First-principles data

In experiments on SiC (F-43m), the highest zone-centre phonon is 797.5 cm⁻¹ (3C (zinc blende), 292 K, FTIR reflectance). We ran LAK on beta-SiC (remark: without LO-TO splitting) and found that its highest optical phonon frequency at Γ is 797 cm^-1.

Experimentally, BaTiO3 (P4mm) has a highest zone-centre phonon of 515 cm⁻¹ (single crystal, Raman). When tetragonal BaTiO3 (space group P4mm) is calculated with PBEsol (remark: without LO-TO splitting), the highest optical phonon frequency at Γ is 523 cm^-1.

Measurements on Si0.5Ge0.5 (diamond-type random alloy, Fd-3m) find a highest zone-centre phonon of 490 cm⁻¹ (film, 300 K, Raman scattering). When SiGe (space group P-3m1) (under biaxial strain of +2.4% in the (0001) plane) is calculated with PET-OMat-S (machine-learned potential) (remark: without LO-TO splitting), the highest optical phonon frequency at Γ is 458 cm^-1.

When AlCu2InO4 (space group P2/m) is calculated with MACE-MPA-0 (machine-learned potential) (remark: without LO-TO splitting), the highest optical phonon frequency at Γ is 655 cm^-1.

Experimentally, InN (F-43m) has a highest zone-centre phonon of 457 cm⁻¹ (film, Raman scattering). We ran r²SCAN on rock-salt InN (space group Fm-3m) (+1.5% uniaxial strain along [001]) (remark: without LO-TO splitting) and found that its highest optical phonon frequency at Γ is 302 cm^-1.

When Rh3Si2 (space group P-3m1) (under biaxial strain of -1% in the (0001) plane) is calculated with MACE-MPA-0 (machine-learned potential) (remark: without LO-TO splitting), the highest optical phonon frequency at Γ is 353 cm^-1.

When InGaSe2 (space group R3m) (under biaxial strain of +2% in the (0001) plane) is calculated with LDA (remark: without LO-TO splitting), the highest optical phonon frequency at Γ is 263 cm^-1.

We ran PET-OMat-S (machine-learned potential) on Zr3V3C4 (space group P3m1) (remark: without LO-TO splitting) and found that its highest optical phonon frequency at Γ is 624 cm^-1.

When rock-salt ScS (under biaxial strain of -1.5% in the (110) plane) is calculated with PET-OMAD-S (machine-learned potential) (remark: without LO-TO splitting), the highest optical phonon frequency at Γ is 363 cm^-1.

We ran MACE-MPA-0 (machine-learned potential) on WMoN2 (space group Pmm2) (remark: without LO-TO splitting) and found that its highest optical phonon frequency at Γ is 631 cm^-1.

As measured, unstrained BeO (bromellite, P63mc) has a highest zone-centre phonon of 1097 cm⁻¹ (Raman). We ran PBEsol on BeO (space group P42/mnm) (-1% biaxial strain in the (001) plane) (remark: without LO-TO splitting) and found that its highest optical phonon frequency at Γ is 971 cm^-1.

When ZrTe2 (space group P-3m1) (under biaxial strain of +1.5% in the (0001) plane) is calculated with optB88-vdW (remark: without LO-TO splitting), the highest optical phonon frequency at Γ is 203 cm^-1.

When AuSbSeTe (space group P3m1) (at the lattice parameters of AgSbSeTe) is calculated with PBE (remark: without LO-TO splitting), the highest optical phonon frequency at Γ is 125 cm^-1.

As measured, Si0.75Ge0.25 (diamond-type random alloy, Fd-3m) has a highest zone-centre phonon of 502 cm⁻¹ (film, 300 K, Raman scattering). We ran r²SCAN on GeSi3 (space group R3m) (+2% equibiaxial strain in (0001), other strain components zero) (remark: without LO-TO splitting) and found that its highest optical phonon frequency at Γ is 477 cm^-1.

When MgNiCo4O8 (space group F-43m) is calculated with PET-OMat-S (machine-learned potential) (remark: without LO-TO splitting), the highest optical phonon frequency at Γ is 699 cm^-1.

When WMo7 (space group P2/m) is calculated with PET-OMat-S (machine-learned potential) (remark: without LO-TO splitting), the highest optical phonon frequency at Γ is 254 cm^-1.